Computed values

Compound	Space group	Method	E_f [eV/atom]	measured
Ag2 Cl8 K1 Os1	P-1, #2	r2SCAN+rVV10	-0.92	-
Ca1 Cu2 Ga1	R-3m, #166	DFT (r2SCAN)	-0.29	-
Li1 Pu1 Rb1 S3	P21/m, #11	r2SCAN+rVV10	-1.69	-
Rb2PbZn2Se4	C2/m	r2SCAN+rVV10	-1.01	-
TiRuRh6	P4/mmm	DFT (r2SCAN)	-0.30	-
Ba1 Co2 N2	I4/mcm, #140	DFT (r2SCAN)	-0.37	-
Ca1 S3 Sc2	P-3m1, #164	DFT (r2SCAN)	-2.21	-
PrNi3In6	Pmmn	DFT (r2SCAN)	-0.36	-
C7H5CuN3O2	Pnma, #62	r2SCAN+rVV10	-0.10	-
La1 Zn2	P63/mmc, #194	DFT (r2SCAN)	-0.35	La1 Zn2 (Imma): formation enthalpy -0.349 eV per atom (give or take 0.061, at 298 K, by solution calorimetry in tin)
Bi1 Cu1 La2 Se5	Cmc21, #36	r2SCAN+rVV10	-1.45	-
La2Mg4RhCu	Amm2	DFT (r2SCAN)	-0.34	-
Dy2Ti2O5Se2	I4/mmm	DFT (r2SCAN)	-3.12	-
CaCoC2	Cc	DFT (r2SCAN)	-0.11	-
F8 K3 Mo1	C2/c, #15	r2SCAN+U	-2.96	-
Ca1 O9 P2 W2	Pnma, #62	r2SCAN+U	-2.43	-